DFT results

| compound | symmetry | system | method | remark | result | expt. |
|---|---|---|---|---|---|---|
| ZnAl | P4/nmm | (100) surface, 12.7 Å film | rMGGAC | - | WF 4.03 eV | - |
| Co3Ni | Pmmn | - | TM | - | net spin moment 1.42 μB/atom | - |
| Ag₄Sn | I4/m | - | PET-MAD-S 1.6 (machine-learned potential) | - | Voigt–Reuss–Hill shear modulus 15.10 GPa; Hill-averaged Young's modulus 42.49 GPa; stiffness matrix element C11 94.60 GPa; stiffness matrix element C12 66.53 GPa; stiffness matrix element C13 68.27 GPa; stiffness matrix element C33 89.72 GPa | - |
| Ga₄BAs₃Sb₂ | R3m | - | DFT-PBEsol | - | stiffness matrix element C44 38.40 GPa; ν (Hill average) 0.252; empirically estimated Vickers hardness 6.151 GPa; longitudinal wave speed cL in a polycrystal 4.720 km s⁻¹; S-wave velocity of the polycrystalline material 2.717 km s⁻¹; Debye temperature from elastic wave velocities 316.8 K | - |
| NaScS₂(112̄0) surface | R3̄m | 5.6 Å thick film | DFT (r2SCAN) | - | calculated electronic band gap 1.65 eV | - |
| HfAgZn(112̄0) surface | P6̄m2 | 9.0 Å thick film | DFT-PBEsol | - | average nearest-neighbor distance 2.709 angstrom; geometric slab thickness excluding atomic radii 7.020 angstrom; shortest interatomic distance 2.544 angstrom | - |
| gamma′-trinickel aluminide(311) surface | - | 4.2 Å thick film | PBEsol+SOC | - | net spin moment 0.15 μB/atom | - |
| Cu₃Al | Pm3̄n | Ge substitutional on Al, 1 of 8 replaced | DFT (r2SCAN) | - | lattice parameter a 4.613 angstrom; mean dopant-site bond length (CN = 12) 2.593 angstrom; relative change in volume per atom 0.186 % | - |
| InSe | Pmmn | Cd substituting for In (6-fold site), 1 in 12 | DFT (r2SCAN) | - | DOS near EF (about ±0.4 eV) 0.120 states/eV per atom | - |
| BaPd₅Au₇ | Imm2 | Pt substitutional on Pd (next to 7 Au and 3 Pd), 20% Pt doping | DFT (r2SCAN) | - | lattice parameter a 5.505 angstrom; b-axis length 9.356 angstrom; lattice parameter c 9.351 angstrom; mean dopant-site bond length (CN = 10) 2.781 angstrom; relative change in volume per atom 0.192 % | - |
| TaNi | P4/nmm | - | DFT (r2SCAN) | - | lattice parameter a 3.139 angstrom; lattice parameter c 5.785 angstrom; mass per unit volume 13.96 g cm⁻³; average nearest-neighbor distance 2.571 angstrom; shortest interatomic distance 2.571 angstrom | - |
| WV₂IrO₈ | Imm2 | - | DFT-PBEsol | - | E_form -1.97 eV/atom | - |
| VNiGe(110) surface | Pnma | 9.3 Å thick film | GAM | - | WF 4.12 eV | - |
| alpha′-Ag3In | Pm-3m | As substituting for In, 1 in 8 | DFT-PBEsol | - | substitutional energy 0.57 eV | - |
| Pt₇Cu₄ | P1̄ | neutral Pt vacancy (site 2 of 4), periodic cell with 33 atoms | DFT-PBEsol | - | DOS near EF (about ±0.4 eV) 0.915 states/eV per atom | - |
| HfPdNi(110) surface | I4mm | 4.6 Å thick film | DFT-PBEsol | - | DOS near EF (about ±0.2 eV) 0.696 states/eV per atom | - |
| tungsten sulfide selenide (WSeS) | P6̄m2 | - | hybrid DFT (HSE06) | - | calculated widest gap in the density of states around EF 1.177 eV; calculated energy separation between the highest filled and lowest empty states 1.177 eV | WSeS (P3m1): optical gap = 1.9 eV (film, 1 layer, 0 K, photoluminescence) |
| PdNi₅(101̄0) surface | P3̄m1 | 8.8 Å thick film | r2SCAN+rVV10 | - | net spin moment 0.72 μB/atom | - |
| MgScZnIn(110) surface | F4̄3m | 12.0 Å thick film | r2SCAN+SOC | - | WF 4.20 eV | - |
| calcium diiodide (CaI₂) | R3̄m | neutral I vacancy, 36-atom supercell, I-rich conditions | r2SCAN+D3(BJ) | - | defect formation enthalpy ΔHf 4.15 eV | - |
| SrCu₃Ge₂(110) surface | C2/m | 7.8 Å thick film | PET-OMAD-S (machine-learned potential) | - | surface energy σ 1.08 J/m2 | - |
| RbTlZn₂Sb₂ | P3̄m1 | - | hybrid DFT (HSE06) | - | calculated widest gap in the density of states around EF 0.980 eV; calculated energy separation between the highest filled and lowest empty states 0.980 eV | - |
| InAl₂PAs₂ | P3m1 | neutral Al vacancy (site 3 of 4), periodic cell with 48 atoms | rev-vdW-DF2 | doubtful | total spin moment per cell 0.998 Bohr magnetons | - |
| In3GaAl4N8 | P3m1 | P substituting for N (site 2 of 8), 1 in 32 | DFT (r2SCAN) | - | substitutional energy 1.32 eV | - |